Computed values

Pt-Cd compound PtCd2 in #225 by r2SCAN -> min. optical phonon freq. at Γ (imag. as negative) 121.1 cm⁻¹
beryllium cadmium tin arsenide (BeCdSn2As4) in #82 by r2SCAN -> conduction-band effective mass 0.05 m0
W-Pt-Rh compound WPtRh in #129 by HISS -> bulk modulus B 305 GPa
ordered Zn0.5Cd0.5O2 in #14 by MACE-MPA-0 (machine-learned potential) -> shear sound speed (polycrystalline) 2.633 km s⁻¹, Debye characteristic temperature from elastic data 390.4 K
titanium niobium molybdenum nitride (Ti4NbMo3N4) in #107 by PBEsol -> enthalpy of formation -1.17 eV atom⁻¹
ilmenite TiFeO3 in R-3 by PBEsol -> volume per atom 10.1 A^3/atom [lab value: volume 10.53 Å³/atom (diffraction)]
Zr-Ta-Ir compound ZrTaIr6 in #123 by LDA -> DOS within ~0.2 eV of E_F 0.517 states/eV per atom
Mg-Ag-Hg compound Mg2AgHg3 in #166 by PET-MAD-S 1.6 (machine-learned potential) -> volume per atom 21.8 A^3/atom
K2Na2OSe in #99 by PBEsol (remark: without LO-TO splitting) -> highest-frequency Γ mode without LO–TO splitting 252 cm⁻¹
Sc2AgGa3 in Pmm2, at 8 GPa by BLYP -> DOS within ~0.2 eV of E_F 0.579 states/eV per atom
Mg-Mn-Pt compound MgMnPt2 in #65 by BEEF-vdW -> volume per atom 15.8 A^3/atom
ordered MgScMo0.5W0.5O4 in #12 by PBEsol (remark: not the ground state; doubtful: a reported test of magnetic order or of stability may not show what is said of it) -> magnetization M 0.00 μB/atom